Simulation summary

Formula & Space group & Case & Method & Remark & Result & measured \\
\hline
Cu₅Rh & Cmmm & - & HSE06 & without LO-TO splitting & highest-frequency Γ mode without LO–TO splitting 240 cm^-1 & - \\
D019 SnFe₃ & P6₃/mmc & +1.8% shear deformation between [112̄0] and [0001] & LDA & - & density of states N(E) averaged over approximately E_F ± 0.2 eV 0.641 states/eV per atom; electron spin polarization in an energy window around E_F -19.10 %; maximum spin magnetic moment on a single atom 2.532 μ_B & unstrained SnFe3 (P63/mmc): ordered moment = 2.2 μB (for Fe, saturation magnetisation) \\
ordered FeAl₀.₅Ga₀.₅Ge & P4mm & - & SCAN & - & density of states N(E) averaged over approximately E_F ± 0.4 eV 0.516 states/eV per atom & - \\
ordered In₀.₂₅Ga₀.₇₅P₀.₇₅As₀.₂₅ & R3m & -1% equibiaxial strain in (0001) & GFN1-xTB (tight binding) & without LO-TO splitting & highest-frequency Γ mode without LO–TO splitting 347 cm^-1 & - \\
Ga₂TiMg & P4/mmm & - & HSE06 & - & bulk modulus 94 GPa & - \\
Cu₂SiS₃ & Cmc2₁ & - & PBE0-1/3 & - & lowest optical phonon frequency at Γ (imaginary shown as negative) 64.87 cm^-1 & - \\
In₂Sr & Imma & - & r2SCAN & - & atomic volume 29.9 A^3/atom & - \\
Zr2RuSi2 & Immm & -1% uniaxial strain along [001] & r2SCAN & - & maximum distance from Si to its first-shell neighbors 2.420 Å; average transverse strain 0.202 % & - \\
GeBiTe₃ & R3̄ & +4.5% axial strain along [11̄00] at fixed cross-section & r2SCAN+D3(BJ) & - & energy relative to the unstrained structure 12.09 meV per atom; uniaxial stress (tension positive) 2.442 GPa & - \\
Zr2Pt2GeSi & R3m & - & SevenNet-0 (machine-learned potential) & without LO-TO splitting & highest-frequency Γ mode without LO–TO splitting 241 cm^-1 & - \\
Fe₃Ni₂ & Immm & - & PBEsol & - & lowest optical phonon frequency at Γ (imaginary shown as negative) 119.0 cm^-1 & - \\
zinc telluride & P6₄22 & -1.2% equibiaxial strain in (112̄0) & SevenNet-0+D3(BJ) (machine-learned potential) & without LO-TO splitting & highest-frequency Γ mode without LO–TO splitting 186 cm^-1 & unstrained ZnTe (F-43m): highest zone-centre phonon = 176.8 cm⁻¹ (inelastic neutron scattering at room temperature) \\
zinc-blende ZnS & - & -1% equibiaxial strain in (111) & HSEsol & - & computed lowest direct bandgap 3.256 eV & unstrained ZnS (sphalerite, F-43m): band gap = 3.6 eV \\
ordered Cs₀.₅Rb₀.₅HBr₂ & I422 & - & HSE06 & - & electron effective mass 0.37 mₑ & - \\
ordered Na₀.₅Li₁.₅SrSe₂ & Cm & - & PBEsol & - & ε_∞ (isotropic average) 4.791; static refractive index n(0) averaged over directions 2.189 & - \\
H2SeCl & P1 & - & rVV10 & - & lowest optical phonon frequency at Γ (imaginary shown as negative) 35.14 cm^-1 & - \\
AgAl₂Sc₃Se₈ & R3m & - & HSE06 & - & atomic volume 23.9 A^3/atom & - \\
Pt₄Ti₃ & I4/mmm & same cell size and shape as Ti₃Cu₄ & HSE06 & - & density of states N(E) averaged over approximately E_F ± 0.2 eV 0.629 states/eV per atom & - \\
vanadium dioxide & Fm3̄m & same cell size and shape as CrO₂ & LDA+U & - & density of states N(E) averaged over approximately E_F ± 0.2 eV 0.574 states/eV per atom; mean magnitude of the group velocity on the Fermi surface 1.952 10⁵ m/s; electron spin polarization in an energy window around E_F 93.59 %; maximum spin magnetic moment on a single atom 1.233 μ_B & - \\
BiSnAg & F4̄3m & - & HSE06 & - & enthalpy of formation 0.09 eV atom⁻¹ & - \\
isokite (MgCaPO₄F) & - & - & r2SCAN+D4 & - & atomic volume 11.3 A^3/atom & - \\
WCdN₂ & P6₃mc & same cell size and shape as ZnWN₂ & BEEF-vdW & - & density of states N(E) averaged over approximately E_F ± 0.2 eV 0.083 states/eV per atom & - \\
SnCdK₂O₄ & I4̄ & - & PBEsol & - & computed band gap 1.68 eV & - \\
zinc-blende beryllium oxide & - & - & r2SCAN & - & a-axis lattice constant 3.801 Å; crystal density 3.024 g/cc; average nearest-neighbor distance 1.646 Å; min. O–1NN distance 1.646 Å; maximum distance from O to its first-shell neighbors 1.646 Å & BeO (P63mc): density = 3.01 g/cm³ (theoretical density) \\
ordered Mg₀.₂Cd₀.₄Zn₀.₄Te & R3m & - & PBEsol & - & electron effective mass 0.09 mₑ & - \\
ordered GaAs₀.₅Sb₀.₅ & R3̄m & - & PBEsol & - & density of states N(E) averaged over approximately E_F ± 0.2 eV 0.452 states/eV per atom; mean magnitude of the group velocity on the Fermi surface 9.724 10⁵ m/s; Voigt–Reuss–Hill shear modulus 24.29 GPa; VRH-averaged elastic modulus E 65.48 GPa; C11 106.9 GPa; C12 52.02 GPa & - \\
ordered Sn₀.₅Ge₀.₅S₀.₂₅Te₀.₇₅ & Pm & - & r2SCAN & - & electron effective mass 0.20 mₑ & - \\
InRu₃Ta₂ & P4/mmm & - & TM & - & enthalpy of formation -0.36 eV atom⁻¹ & - \\
gamma-magnesium orthosilicate & - & +1% equibiaxial strain in (110) & SevenNet-l3i5 (machine-learned potential) & - & atomic volume 9.8 A^3/atom & unstrained Mg2SiO4 (Fd-3m): volume = 9.36 Å³/atom (diffraction) \\
Pb2MgSSe2 & Imm2 & +1.5% uniaxial strain along [100], other dimensions held & optB88-vdW & - & energy relative to the unstrained structure 1.748 meV per atom; uniaxial stress (tension positive) 1.397 GPa & - \\
SnLa₃O & Imm2 & - & BLYP & - & density of states N(E) averaged over approximately E_F ± 0.2 eV 0.959 states/eV per atom & - \\
Nb₃N & P6̄m2 & - & PET-MAD-S 1.6 (machine-learned potential) & without LO-TO splitting & highest-frequency Γ mode without LO–TO splitting 568 cm^-1 & - \\